DFT results

| compound | symmetry | case | functional | volume [Å³ per atom] | expt. |
|---|---|---|---|---|---|
| Rh$_7$AsP$_3$ | R3m | - | DFT-r2SCAN | 15.2 | - |
| strontium magnesium cadmium arsenide Sr$_7$Mg$_4$Cd$_{13}$As$_{16}$ | P3m1 | without spin polarization | r2SCAN+rVV10 | 24.9 | - |
| As2O5 | P41212 | - | DFT-HSE06 | 12.2 | As2O5 (P212121): volume 12.07 Å³/atom (diffraction) |
| intermetallic FeCuAl$_2$ | Fm$\bar{3}$m | - | DFT-r2SCAN | 12.6 | - |
| gallium aluminum phosphide GaAl$_3$P$_4$ | Pmn2$_1$ | - | DFT-r2SCAN | 20.5 | - |
| indium niobium molybdenum oxide In$_{15}$NbMo$_8$O$_{48}$ | Cmm2 | - | r2SCANh | 12.1 | - |
| barium rhodium oxide Ba$_2$RhO$_4$ | I4/mmm | - | DFT-r2SCAN | 15.3 | - |
| Cd$_4$Nb$_3$SbO$_{14}$ | R$\bar{3}$m | - | DFT-r2SCAN | 12.7 | - |
| ReAu$_{11}$Bi$_6$Sb$_{12}$Te$_6$ | P$\bar{3}$ | - | DFT-r2SCAN | 26.4 | - |
| intermetallic Sr$_2$GaAl | P6$_3$/mmc | - | r2SCAN+rVV10 | 35.0 | - |
| intermetallic Sr$_7$In | Cmcm | - | DFT-r2SCAN | 50.6 | - |
| hafnium iron antimonide HfFeSb | F$\bar{4}$3m | - | DFT-r2SCAN | 19.1 | - |
| lanthanum cobalt boride LaCo$_2$B$_2$ | I4/mmm | - | DFT-r2SCAN | 13.2 | - |
| Ag$_7$Po$_6$ | Pmm2 | - | DFT-r2SCAN | 28.0 | - |
| Gd$_4$V$_3$O$_4$Se$_5$ | R$\bar{3}$m | - | DFT-r2SCAN | 18.4 | - |
| strontium protactinium nitride Sr$_2$PaN$_3$ | Fddd | - | r2SCAN+rVV10 | 17.2 | - |
| Zr3TaN2 | Cmcm | - | DFT-r2SCAN | 15.3 | - |
| intermetallic Ag$_3$ZnIn | P$\bar{1}$ | - | DFT-r2SCAN | 17.7 | - |
| Ti9Be4C9 | R-3m | - | DFT-r2SCAN | 9.3 | - |
| nickel boride Ni$_7$B$_3$ | P6$_3$mc | - | DFT-r2SCAN | 8.9 | - |
| scandium tantalum oxide ScTaO$_4$ | Cmmm | - | DFT-r2SCAN | 11.9 | - |
| barium yttrium oxide Ba$_3$Y$_2$O$_5$ | I4/mmm | - | r2SCAN+rVV10 | 22.8 | - |
| Zn$_{16}$PbGe$_{15}$Sb$_{31}$I | P1 | - | HSEsol | 28.4 | - |
| gadolinium niobium oxide GdNb$_2$O$_6$ | P$\bar{1}$ | - | DFT-r2SCAN | 13.8 | - |
| AgCu6O8 | Fm-3m | - | DFT-r2SCAN | 12.7 | - |
| radium copper telluride RaCu$_2$Te$_2$ | Pnma | - | r2SCAN+rVV10 | 26.3 | - |
| zinc beryllium telluride ZnBe$_4$Te$_5$ | I$\bar{4}$ | - | r2SCAN+rVV10 | 23.4 | - |
| nickel titanium telluride NiTi$_2$Te$_4$ | P2$_1$/m | - | DFT-r2SCAN | 24.4 | - |
| SnGeO$_4$ | P2$_1$/c | - | DFT-r2SCAN | 10.6 | - |
| mercury indium phosphide HgInP$_2$ | I$\bar{4}$2m | - | r2SCAN+rVV10 | 26.0 | - |
| ZnGaPS | Pmn2$_1$ | - | DFT-HSE06 | 20.2 | - |
| TaNi$_4$IrCuTe$_2$ | C2/m | - | DFT-r2SCAN | 15.7 | - |